DFT results

In experiments on unstrained Zn (hcp, P63/mmc), the highest zone-centre phonon is 4.57 THz (80 K, Γ3+ mode). hexagonal close-packed Zn (+2% axial strain along [0001] at fixed cross-section) was studied in DFT (PBEsol) (remark: without LO-TO splitting), where its highest zone-center phonon frequency equals 141 cm⁻¹.
hexagonal Sc2GaAlO6 [#187] ((0001) biaxial strain, ε∥ = -3.6%, ε⊥ = 0) was studied in hybrid DFT (HSE06), where its calculated smallest direct gap equals 5.665 eV.
BaPd2CTe [P4mm] (-1% biaxial strain in the (001) plane) was studied in DFT (PBEsol), where its strain normal to the (001) plane equals 1.227 %.
Within GLLB-SC, cubic RbI [#225] (with the lattice vectors of KI) is found to have a hole mass (harmonic mean over directions) of 1.111 m_e.
Within HSE06@PBE, monoclinic ZrGeSiO6 [#3] is found to have a calculated smallest direct gap of 6.353 eV.
Measurements on InP (P63mc) find a band gap of 1.42 eV (nanostructure, 300 K, photoluminescence). wurtzite InP [#186] was studied in HSE06@PBE, where its calculated band gap equals 1.1 eV.
tetragonal RbInZr2O6 [#121] (under 6 GPa) was studied in MACE-MPA-0+D3(BJ) (machine-learned potential) (remark: without LO-TO splitting), where its highest zone-center phonon frequency equals 779 cm⁻¹.
Within PBE+U, tetragonal Gd2Ag3Cd8 [#121] is found to have a lattice constant a of 10.65 Å and a lattice constant c of 10.69 Å.